DFT results

Q: What does r2SCAN give for orthorhombic MnGeN2?
A: The calculated widest DOS gap near the Fermi level EF is 1.627 eV and the calculated energy separation between the highest filled and lowest empty states is 1.627 eV.
In the lab, it shows a band gap of 2.5 eV (powder, diffuse reflectance).

Task: estimate the r2SCAN result for H_i^0 in Mg2CdZn2O5 [R-3m, No. 166] (40-atom host supercell).
Answer: calculated widest DOS gap near the Fermi level EF 2.094 eV and calculated energy separation between the highest filled and lowest empty states 0.000 eV

Task: estimate the HSE06 result for Cl_Pd^0 in PdSe6Cl2 [P2_1/c, No. 14] (36-atom host supercell).
Answer: calculated widest DOS gap near the Fermi level EF 1.131 eV, calculated energy separation between the highest filled and lowest empty states 0.500 eV, total spin moment ms of the cell 1 μ_B and max. atomic spin moment ms 0.217 μ_B

Task: estimate the TASK result for InGa3P3As [Cm, No. 8].
Answer: calculated widest DOS gap near the Fermi level EF 2.106 eV and calculated energy separation between the highest filled and lowest empty states 2.106 eV